At the r2SCAN+U level, Ca3Co2O5 in R-3m shows an atomic volume of 12 Å³ per atom.
At the DFT-r2SCAN level, the Y-Mn-Ni compound Y<sub>2</sub>MnNi in Pmc2<sub>1</sub>, #26 shows a calculated band gap E<sub>g</sub> of 0.0 eV.
At the DFT-r2SCAN level, cobalt palladium germanide (CoPdGe<sub>2</sub>) in P2<sub>1</sub>/m, #11 shows a largest local moment of 0.58 μ_B, a μ<sub>0M</sub> of 0.00 T, an absolute spin polarisation at the Fermi level of 0.00 % and an E(lowest non-FM order) − E(FM) of -10.5 meV per magnetic atom.
According to r2SCAN+rVV10, yttrium gold sulfide (YAu<sub>3</sub>S<sub>3</sub>) in Pccm, #49 has an atomic volume of 26 Å³ per atom.
According to DFT-r2SCAN, the Hf-Fe compound HfFe in Pm-3m, #221 has an incompressibility of 157 GPa.
According to DFT-r2SCAN, RbSnBi in P63mc (no spin) has a formation energy from the elements of -0.4 eV/atom.
According to DFT-HSE06, Ni<sub>5</sub>ZrO<sub>4</sub>(BO<sub>3</sub>)<sub>2</sub> in Pmc2<sub>1</sub>, #26 has a Young's modulus E from the HSE06 hybrid functional of 185 GPa, a shear modulus of 70.3 GPa and a bulk modulus calculated with the HSE06 hybrid functional of 165 GPa.
According to DFT-r2SCAN, LiNbFeCoP<sub>2</sub> in P-4m2, #115 has a magnetization M of 0.0 μB/atom.
According to DFT-HSE06, lanthanum indium oxide (La<sub>3</sub>InO<sub>6</sub>) in Ia-3, #206 has a calculated band gap E<sub>g</sub> of 3.1 eV.
At the DFT-r2SCAN level, zinc molybdenum oxide (ZnMo<sub>3</sub>O<sub>7</sub>) in R3, #146 shows a formation energy from the elements of -2.0 eV/atom.
At the DFT-HSE06 level, K<sub>2</sub>CdO(O<sub>2</sub>) in Cc, #9 shows a calculated band gap E<sub>g</sub> of 3.0 eV.
According to r2SCAN+U, Ni2SiO4 in Pnma has a largest local moment of 1.72 μ_B, a μ<sub>0M</sub> of 0.00 T and an E(lowest non-FM order) − E(FM) of -4 meV per magnetic atom. Measurements on Ni2SiO4 (Pnma) find an ordered moment of 2.08 μB (for Ni, 2 K, neutron powder diffraction).
According to DFT-r2SCAN, fcc Ga has an atomic volume of 18 Å³ per atom. Measurements on Ga (Cmcm) find a volume of 18.68 Å³/atom (257 K, diffraction).
According to DFT-r2SCAN, SrCa2BiN3 in P21/m has a crystal density of 4.64 g/cm³, a signed distance to the hull of all other phases (positive above) of 36 meV atom⁻¹, a cohesive energy (E<sub>coh</sub>) of 4.06 eV/atom and a D(E<sub>F</sub>) of 0.25 per eV per atom.
According to r2SCAN+U, lithium strontium copper oxide (LiSr<sub>6</sub>Cu<sub>2</sub>O<sub>9</sub>) in Immm, #71 has a crystal density of 5.14 g/cm³ and a signed distance to the hull of all other phases (positive above) of 15 meV atom⁻¹.
According to r2SCAN+rVV10, PtS in P42/mmc has a formation energy from the elements of -0.5 eV/atom. Measurements on PtS (P42/mmc) find a formation enthalpy of -0.423 eV/atom (cooperite).
According to DFT-r2SCAN, the (0001) facet of zirconium titanium manganese silicide (ZrTiMn<sub>3</sub>Si) in P6<sub>3</sub>mc, #186 has a surface energy σ of 2.3 J m⁻².
At the r2SCAN+rVV10 level, Y<sub>2</sub>MoO<sub>5</sub>(O<sub>2</sub>) in P2<sub>1</sub>, #4 shows a magnetization M of 0.0 μB/atom.
According to DFT-r2SCAN, barium gallium oxide (Ba<sub>2</sub>GaO<sub>3</sub>) in Pc, #7 has a formation energy from the elements of -2.5 eV/atom.
At the DFT-HSE06 level, cesium manganese iron oxide (Cs<sub>4</sub>MnFe<sub>3</sub>O<sub>8</sub>) in P2<sub>1</sub>2<sub>1</sub>2, #18 shows a magnetization M of 0.0 μB/atom.
At the r2SCAN with the coupling to phonons level, TcRu3 in P-6m2 shows a Sommerfeld constant γ from r2SCAN of 11.96 mJ/(mol K²).
At the DFT-r2SCAN level, the (310) facet of Ti-Mo compound TiMo in Pm-3m, #221 shows a surface energy σ of 2.2 J m⁻².
At the r2SCAN+U level, yttrium copper oxide (Y<sub>2</sub>CuO<sub>4</sub>) in I4/mmm, #139 shows a magnetization M of 0.0 μB/atom.
At the r2SCAN+rVV10 level, SiO in Cmcm shows a crystal density of 2.81 g/cm³, a signed distance to the hull of all other phases (positive above) of 448 meV atom⁻¹ and a cohesive energy (E<sub>coh</sub>) of 5.68 eV/atom. Experimentally, SiO (phase not stated) has a density of 2.15 g/cm³.
At the DFT-HSE06 level, sodium lead samarium oxide (NaPbSmO<sub>4</sub>) in P4<sub>1</sub>22, #91 shows a formation energy from the elements of -1.9 eV/atom.
At the DFT-PBEsol level, Fe4N in I4/mmm shows an atomic volume of 10 Å³ per atom. When Fe4N (P-43m) is measured, the volume is 10.89 Å³/atom (diffraction).
At the DFT-HSE06 level, Sr2RuH6 in Fm-3m shows a calculated smallest valence-to-conduction band separation at the same k-point of 3.69 eV.
According to r2SCAN+rVV10, the (110) facet of thallium indium selenide (Tl<sub>2</sub>In<sub>2</sub>Se<sub>3</sub>) in P2<sub>1</sub>/c, #14 has a surface energy σ of 0.5 J m⁻².
According to r2SCAN+rVV10, iron germanide (Fe<sub>3</sub>Ge) in I4/mmm, #139 has a crystal density of 8.30 g/cm³, a signed distance to the hull of all other phases (positive above) of 46 meV atom⁻¹, a cohesive energy (E<sub>coh</sub>) of 4.75 eV/atom and a D(E<sub>F</sub>) of 0.61 per eV per atom.
At the DFT-r2SCAN level, Nb2Fe3Cu in P63/mmc shows a crystal density of 8.56 g/cm³, a cohesive energy (E<sub>coh</sub>) of 5.13 eV/atom and a D(E<sub>F</sub>) of 0.834 per eV per atom.
At the r2SCAN+rVV10 level, copper aluminum tin phosphide (CuAlSn<sub>2</sub>P<sub>4</sub>) in I-42m, #121 shows a magnetization M of 0.0 μB/atom.
At the DFT-r2SCAN level, hafnium niobium silicide (HfNbSi<sub>2</sub>) in P2<sub>1</sub>/m, #11 shows a formation energy from the elements of -0.7 eV/atom.